DFT results

Calculations on CuAu-ordered In0.5Ga0.5Sb in P-4m2 with PBEsol (remark: without LO-TO splitting) yield a maximum zone-center phonon frequency (no LO-TO splitting) of 200 cm⁻¹.
Calculations on FeMnNi in I4mm with PET-OMat-S (machine-learned potential) (remark: not the ground state; without LO-TO splitting) yield a maximum zone-center phonon frequency (no LO-TO splitting) of 247 cm⁻¹.
Calculations on ScSb3Se3Te3 in R3m with SevenNet-0+D3(BJ) (machine-learned potential) (remark: without LO-TO splitting) yield a maximum zone-center phonon frequency (no LO-TO splitting) of 222 cm⁻¹.
Experiment gives unstrained CeO2 (cubic fluorite, Fm-3m) a highest zone-centre phonon of 464 cm⁻¹ (ceramic, 300 K, Raman scattering). Calculations on ceria (CeO2) in Fm-3m (-1% biaxial strain in the (001) plane) with PBEsol (remark: without LO-TO splitting) yield a maximum zone-center phonon frequency (no LO-TO splitting) of 452 cm⁻¹.
With rev-vdW-DF2, we obtain for hafnium ditelluride (HfTe2) in P-3m1 (remark: without LO-TO splitting) a maximum zone-center phonon frequency (no LO-TO splitting) of 177 cm⁻¹.
In the lab, ZnSe (zincblende, F-43m) shows a highest zone-centre phonon of 207 cm⁻¹ (Raman scattering). With PBEsol, we obtain for hexagonal zinc(II) selenide (remark: without LO-TO splitting) a maximum zone-center phonon frequency (no LO-TO splitting) of 218 cm⁻¹.
With PET-OMat-S (machine-learned potential), we obtain for CoMn in Pm-3m (remark: without LO-TO splitting) a maximum zone-center phonon frequency (no LO-TO splitting) of 264 cm⁻¹.
With GFN1-xTB (tight binding), we obtain for CuAu-ordered GaAs0.5P0.5 (remark: without LO-TO splitting) a maximum zone-center phonon frequency (no LO-TO splitting) of 296 cm⁻¹.
When ZrO2 (tetragonal, P42/nmc) at ambient pressure is measured, the highest zone-centre phonon is 648 cm⁻¹ (powder, Raman spectroscopy). With optB88-vdW, we obtain for t-zirconium dioxide (at 7.5 GPa) (remark: without LO-TO splitting) a maximum zone-center phonon frequency (no LO-TO splitting) of 666 cm⁻¹.
Calculations on KCdSb in P4/nmm with LDA (remark: without LO-TO splitting) yield a maximum zone-center phonon frequency (no LO-TO splitting) of 156 cm⁻¹.
With MACE-MPA-0 (machine-learned potential), we obtain for SrSn2As2 in R-3m (+0.8% biaxial strain in the (0001) plane) (remark: without LO-TO splitting) a maximum zone-center phonon frequency (no LO-TO splitting) of 174 cm⁻¹.
With MACE-MPA-0 (machine-learned potential), we obtain for ordered PtGe0.5Si0.5 in P21/c (remark: without LO-TO splitting) a maximum zone-center phonon frequency (no LO-TO splitting) of 354 cm⁻¹.
Measurements on InN (F-43m) find a highest zone-centre phonon of 457 cm⁻¹ (film, Raman scattering). With PBEsol, we obtain for wurtzite indium(III) nitride in P63mc (+3% biaxial strain in the (0001) plane) (remark: without LO-TO splitting) a maximum zone-center phonon frequency (no LO-TO splitting) of 533 cm⁻¹.
Experiment gives Na2SO4 (Fddd) a highest zone-centre phonon of 1154 cm⁻¹ (thenardite, Raman spectroscopy). Calculations on thenardite (Na2SO4) in Fddd with PBEsol (remark: without LO-TO splitting) yield a maximum zone-center phonon frequency (no LO-TO splitting) of 1101 cm⁻¹.
Calculations on ordered ZnS0.5Se0.5 in P63mc (+2% biaxial strain in the (0001) plane) with PBE (remark: without LO-TO splitting) yield a maximum zone-center phonon frequency (no LO-TO splitting) of 312 cm⁻¹.
With PBE, we obtain for ordered Sc0.5Ga0.5N in P3m1 (remark: without LO-TO splitting) a maximum zone-center phonon frequency (no LO-TO splitting) of 601 cm⁻¹.
Calculations on Co2PdGe in Fm-3m with SevenNet-l3i5 (machine-learned potential) (remark: without LO-TO splitting) yield a maximum zone-center phonon frequency (no LO-TO splitting) of 244 cm⁻¹.
Calculations on ordered Ta0.5Nb0.5C in P-6m2 with r2SCAN (remark: without LO-TO splitting) yield a maximum zone-center phonon frequency (no LO-TO splitting) of 681 cm⁻¹.
Calculations on Co2NiCu in R3m with MACE-MPA-0 (machine-learned potential) (remark: without LO-TO splitting) yield a maximum zone-center phonon frequency (no LO-TO splitting) of 254 cm⁻¹.
With PET-OMAD-S (machine-learned potential), we obtain for LiAlPBr in R3m (remark: without LO-TO splitting) a maximum zone-center phonon frequency (no LO-TO splitting) of 530 cm⁻¹.
Calculations on Li2PbSrH6 in P4/mmm with PBEsol (remark: without LO-TO splitting) yield a maximum zone-center phonon frequency (no LO-TO splitting) of 1200 cm⁻¹.
Calculations on TiWN in P31m with PBE (remark: without LO-TO splitting) yield a maximum zone-center phonon frequency (no LO-TO splitting) of 629 cm⁻¹.
Calculations on CdZnS2 in R3m (on the lattice of CdZnSe2) with Stillinger-Weber (force field) (remark: without LO-TO splitting) yield a maximum zone-center phonon frequency (no LO-TO splitting) of 393 cm⁻¹.
With PET-OMat-S (machine-learned potential), we obtain for VCo3Si8 in Cmmm (remark: doubtful: it relaxed to a cell whose proportions differ from the given one's by over 8%; without LO-TO splitting) a maximum zone-center phonon frequency (no LO-TO splitting) of 393 cm⁻¹.